First-principles data

According to PET-OMat-S (machine-learned potential), AlNaSi [P4/nmm] (under biaxial strain of +1% in the (001) plane) has an atomic volume of 21.3 Å³/atom. As measured, unstrained AlNaSi (P4/nmm) has a volume of 21.03 Å³/atom (diffraction).
At the PBEsol level, fluorite-type PtSn2 [Fm-3m] shows an atomic volume of 22.4 Å³/atom. Measurements on it find a volume of 22.25 Å³/atom (diffraction).
According to PBEsol, Sn5SSe3Te [I4mm] (+2% [001] uniaxial strain) has an atomic volume of 27.4 Å³/atom.
According to PBEsol, NiCo3 [Pm-3m] (at a pressure of 8 GPa) has an atomic volume of 10.1 Å³/atom.
According to SevenNet-0 (machine-learned potential), OsP [Pnma] has an atomic volume of 14.6 Å³/atom.
According to PET-OMAD-S (machine-learned potential), AuCd-type IrMo has an atomic volume of 14.5 Å³/atom. When it is measured, the volume is 14.64 Å³/atom (diffraction).
At the PET-OMat-S (machine-learned potential) level, Cd3Ru2Y [P6/mmm] shows an atomic volume of 20.5 Å³/atom.
At the r2SCAN level, Ruddlesden–Popper Cr3Sr4O10 (under biaxial strain of +1.6% in the (001) plane) (remark: not the ground state) shows an atomic volume of 12.2 Å³/atom.
According to r²SCAN-L, WRe4Ta2 [C2/m] has an atomic volume of 15.9 Å³/atom.
According to rigid-ion Morse (force field), SnMg2O4 [C2/m] (+1.5% [100] uniaxial strain) has an atomic volume of 11.7 Å³/atom.
According to r2SCAN, PbGaCa [P6_3/mmc] has an atomic volume of 26.6 Å³/atom.
According to PBEsol, PdNi3Au3In3 [P3m1] has an atomic volume of 16.9 Å³/atom.
At the SevenNet-0 (machine-learned potential) level, PtMn3 [P-4m2] (remark: doubtful) shows an atomic volume of 12.8 Å³/atom. In experiments on PtMn3 (Pm-3m), the volume is 14.08 Å³/atom (diffraction).
According to r2SCAN, MgCaPH [R-3m] (under biaxial strain of +2% in the (0001) plane) has an atomic volume of 19.1 Å³/atom.
At the HSE06+D3 level, C2H7N3O2 [P-1] (under biaxial strain of -2.4% in the (010) plane) shows an atomic volume of 7.6 Å³/atom. Experiment gives unstrained C2H7N3O2 (P-1) a volume of 7.98 Å³/atom (293 K, diffraction).
According to PET-MAD-S 1.6 (machine-learned potential), ordered Sn0.5Ge0.25Si0.25 [R3m] has an atomic volume of 28.3 Å³/atom.
At the PBEsol level, AlNb4 [Fmmm] shows an atomic volume of 17.1 Å³/atom.
At the rVV10 level, α-O [C2/m] shows an atomic volume of 17.3 Å³/atom.
According to PBEsol, chalcopyrite AlAgS2 has an atomic volume of 20.7 Å³/atom. As measured, it has a volume of 20.80 Å³/atom (diffraction).
According to PET-OMat-S (machine-learned potential), Pd6MnTa [P4/mmm] (at a pressure of 10 GPa) has an atomic volume of 14.6 Å³/atom.
At the HSE06 level, Pt2NiCo [P-1] shows an atomic volume of 13.8 Å³/atom.
At the r²SCAN+D3(BJ) level, C10H10Br4 [P2_1/c] (at a pressure of 2 GPa) shows an atomic volume of 11.2 Å³/atom. When C10H10Br4 (P21/c) at ambient pressure is measured, the volume is 12.87 Å³/atom (298 K, diffraction).
According to BLYP, Hf4BC3 [Pm-3m] (+0.8% [111] uniaxial strain) has an atomic volume of 13.4 Å³/atom.
According to PET-OMAD-S (machine-learned potential), Sn2La2O7 [Fd-3m] (-3% [110] uniaxial strain) has an atomic volume of 13.9 Å³/atom.